Within r2SCAN meta-GGA, Rb2CrBr4 in I4/mmm is found to have a cell parameter a of 5.332 Å, a c-axis lattice parameter of 16.72 Å, a crystallographic density Dx of 3.791 g/cm3 and a ⟨dNN⟩ of 2.859 Å.

FePtPdNi5 in P4/mmm was studied in HSE06 hybrid DFT, where its electronic density of states near the Fermi level (within about 0.2 eV) equals 0.358 states/eV per atom, its spin polarisation of the electronic states near the Fermi level equals -36.26 % and its largest atomic spin magnetic moment equals 3.525 μ_B.

Within DFT-LDA, FeIr3 in P4/mmm (+3.6% biaxial strain in the (110) plane) is found to have an electronic density of states near the Fermi level (within about 0.4 eV) of 1.154 states/eV per atom and a largest atomic spin magnetic moment of 2.528 μ_B.

Within HSE06+D3(BJ), P2Te2S in R-3m (remark: doubtful) is found to have a calculated minimum direct band gap of 0.939 eV.

Within DFT (PBEsol), CaNbNO2 in P4mm is found to have a V/N of 13 Å³/atom.

Fe2Ni3Au in P4/mmm was studied in rev-vdW-DF2, where its net spin moment equals 1.2 μB per atom.

Within HSE06 hybrid DFT, Ta3Mo in Cmmm is found to have an electronic density of states near the Fermi level (within about 0.2 eV) of 0.815 states/eV per atom.

ScIn3O6 in R3 was studied in DFT-LDA (remark: doubtful), where its mh* (harmonic average over directions) equals 1.900 m_0.

Within r2SCAN meta-GGA, CsKPdCl4 in Pmmm (+3% biaxial strain in the (001) plane) is found to have a V/N of 35 Å³/atom.

CuAgCd2Ga2Se6 in P1 was studied in PET-MAD-S 1.6 (machine-learned potential), where its arithmetic mean of the Voigt and Reuss shear moduli equals 18.19 GPa, its Hill-averaged Young's modulus equals 49.08 GPa, its ω_max(Γ) of the simulation cell equals 258.4 cm-1, its enthalpy of mixing ΔH_mix from the Cm end members AgCdGaSe3 and CuCdGaSe3 equals 4.532 meV atom⁻¹, its Poisson's ratio (Voigt–Reuss–Hill average) equals 0.349 and its longitudinal wave speed cL in a polycrystal equals 3.755 km s⁻¹.

LiInMn2Sn2 in Imma was studied in r2SCAN meta-GGA, where its ω_max(Γ) of the simulation cell equals 311.2 cm-1 and its largest atomic spin magnetic moment equals 4.090 μ_B.

CdBeZn2S4 in P3m1 (+2.25% shear strain between [1-100] and [0001]) was studied in DFT (PBEsol), where its wavenumber of the lowest-lying optical phonon at the Brillouin zone centre (negative if imaginary) equals 42.84 cm-1, its average high-frequency dielectric constant equals 5.970 and its isotropically averaged refractive index n(λ → ∞) equals 2.443.

Within HSE06 hybrid DFT, V4CrFe in P4/mmm (-1% biaxial strain in the (001) plane) is found to have a wavenumber of the lowest-lying optical phonon at the Brillouin zone centre (negative if imaginary) of 127.6 cm-1.

Within r²SCAN+D3(BJ), SrCaTi2O6 in Imm2 is found to have an average high-frequency dielectric constant of 5.577 and an isotropically averaged refractive index n(λ → ∞) of 2.361.

In5GaSe3S3 in P3m1 (+2.25% biaxial strain in the (0001) plane, other dimensions held) was studied in B1WC, where its calculated minimum direct band gap equals 1.039 eV.

LaPdZnSi2 in I-4m2 was studied in optB88-vdW, where its heat of formation equals -0.7 eV per atom.

MoHfTaC3 in Imm2 was studied in r2SCAN meta-GGA, where its heat of formation equals -0.6 eV per atom.

When unstrained Fe3Ga (Pm-3m) is measured, the volume is 12.45 Å³/atom (diffraction). Within PET-OMat-S (machine-learned potential), D019 Fe3Ga in P6_3/mmc (+0.8% biaxial strain in the (10-10) plane) is found to have a V/N of 12 Å³/atom.

Within HSE06 hybrid DFT, Ta2ZnC in R3m is found to have a wavenumber of the lowest-lying optical phonon at the Brillouin zone centre (negative if imaginary) of 106.0 cm-1.

Within DFT (PBEsol), In2AlN3 in P3m1 (at 10 GPa) is found to have a calculated band-gap energy of 0.4 eV.

Within optB88-vdW, Hf4SnS6Se4 in P3m1 (remark: doubtful: it includes the strain energy of another functional's geometry) is found to have a heat of formation of -1.4 eV per atom.

Experimentally, AgAlS2 (I-42d) at ambient pressure has a band gap of 3.13 eV (single crystal, room-temperature gap). Within r²SCANh, AgAlS2 in P-4m2 (at 1.5 GPa) is found to have a calculated minimum direct band gap of 2.828 eV.

Sn4Ge2SeS5 in Cm was studied in DFT (PBEsol), where its crystallographic density Dx equals 5.247 g/cm3, its ⟨dNN⟩ equals 2.679 Å, its cell parameter a equals 20.80 Å, its length of lattice vector b equals 3.985 Å, its c-axis lattice parameter equals 6.962 Å and its cell angle beta (conventional cell) equals 109.5 °.

When unstrained ZnGeN2 (Pna21) is measured, the band gap is 3.4 eV (direct). orthorhombic ZnGeN2 in Pna21 (+0.75% biaxial strain in the (001) plane) was studied in r2SCAN meta-GGA, where its calculated minimum direct band gap equals 2.262 eV.

Within HSE06 hybrid DFT, LaYCuZn in P4mm is found to have a wavenumber of the lowest-lying optical phonon at the Brillouin zone centre (negative if imaginary) of 76.45 cm-1.

Within r2SCAN meta-GGA, RuSi2Al6 in P-62m is found to have a crystallographic density Dx of 3.733 g/cm3, a ⟨dNN⟩ of 2.533 Å, a cell parameter a of 6.729 Å, a c-axis lattice parameter of 3.620 Å and an avg. NN distance at the Si site (9 neighbors) of 2.692 Å.

MgYCo4 in F-43m was studied in HSE06 hybrid DFT, where its net spin moment equals 1.0 μB per atom.

Within PET-OMat-S+D3(BJ) (machine-learned potential), KLi2Sb in R3m is found to have a heat of formation of -0.5 eV per atom.

RuIn3 in P4_2/mnm (-1.2% biaxial strain in the (110) plane) was studied in HSE06 hybrid DFT, where its calculated minimum direct band gap equals 1.006 eV.

Within PBEsol on HSE06 bands with spin–orbit coupling, ZnSiN2 in R3m is found to have an isotropic average of the electron mobility at T = 300 K of 780.2 cm² V⁻¹ s⁻¹, a mobility of electrons within the basal plane at T = 300 K of 917.9 cm² V⁻¹ s⁻¹, a c-axis electron mobility at 300 K of 504.8 cm² V⁻¹ s⁻¹, a 300 K hole mobility μp, avg. over crystal directions of 49.87 cm² V⁻¹ s⁻¹, a hole mobility within the (001) plane at 300 K of 69.22 cm² V⁻¹ s⁻¹ and a mobility of holes in the c direction at 300 K of 11.18 cm² V⁻¹ s⁻¹.

Within HSE06 hybrid DFT, BeAg2TiS4 in I-42m is found to have a calculated minimum direct band gap of 2.278 eV.

YAgSeS in P3m1 (2 + 2 superlattice) was studied in HSE06 hybrid DFT, where its calculated band-gap energy equals 2.8 eV.